Computed values

trigonal Li2TaOF5 in P31; HSE06@PBE; calculated energy gap 6.80 eV
monoclinic HfSi3O8 in C2; DFT-PBE; formation energy per atom -2.93 eV per atom
hexagonal Bi-Pd compound BiPd in P63/mmc, +1.6% uniaxial deformation along [1-100]; CHGNet 0.3.0 (machine-learned potential); cell volume per atom 23.2 Å3/atom [observed: unstrained BiPd (P63/mmc): volume 22.04 Å³/atom (diffraction)]
InGa3Se2S2 in P3m1, +3% biaxial strain in the (0001) plane, other dimensions held; HSE06@PBE; calculated energy gap 1.12 eV